Calculated properties

compound & space group & system & method & mean atomic volume [Å3/atom] & experiment \\
\hline
Se15Br2Cl2 & #5 & - & r²SCAN+rVV10 & 29 & - \\
MgIr3B2 & #191 & - & r2SCAN & 13 & - \\
Cs2ScRe(CN)6 & Fm-3m & no spin & r2SCAN & 19 & - \\
WOCl3 & C2 & - & r²SCAN+U+rVV10 & 25 & - \\
Y3Mg2N4Cl & #166 & - & r2SCAN & 15 & - \\
K2CoPdF6 & #14 & - & r²SCAN+U & 14 & - \\
Fe2ZrAl & Fm-3m & - & PBE & 14 & - \\
MnSO4·H2O & #15 & - & r²SCAN+U & 11 & volume = 10.59 Å³/atom (diffraction) \\
Ni2PdF6 & #136 & - & r2SCAN & 12 & - \\
Re3OsN & P-3m1 & - & r2SCAN & 13 & - \\
Ag4ZrS4 & #121 & - & HSEsol & 23 & - \\
NbGaAl2 & #119 & - & r2SCAN & 16 & - \\
Re3PN & Cmcm & - & r2SCAN & 12 & - \\
HgIBr & #33 & - & r²SCAN+rVV10 & 36 & - \\
DySBr & #59 & - & r²SCAN+rVV10 & 29 & - \\
RbPtBi & P213 & - & PBEsol & 33 & - \\
La3O3TeI & #129 & - & r²SCAN+rVV10 & 24 & - \\
Na2CuFeO4 & P2/m & - & r²SCAN+U & 10 & - \\
Ba2ReTcO6 & #123 & - & r2SCAN & 13 & - \\
Ba2CaUO6 & #225 & - & r²SCAN+U & 16 & - \\
TcCo2RuP2 & #31 & - & r2SCAN & 12 & - \\
Tl2Hg3S4 & C2/c & - & r²SCAN+rVV10 & 26 & volume = 25.07 Å³/atom (293 K, diffraction) \\
Ba2HfTiS6 & #8 & - & r²SCAN+rVV10 & 24 & - \\
quadruple perovskite YCu3Fe4O12 & #204 & - & r²SCAN+U & 10 & volume = 9.76 Å³/atom (300 K, diffraction) \\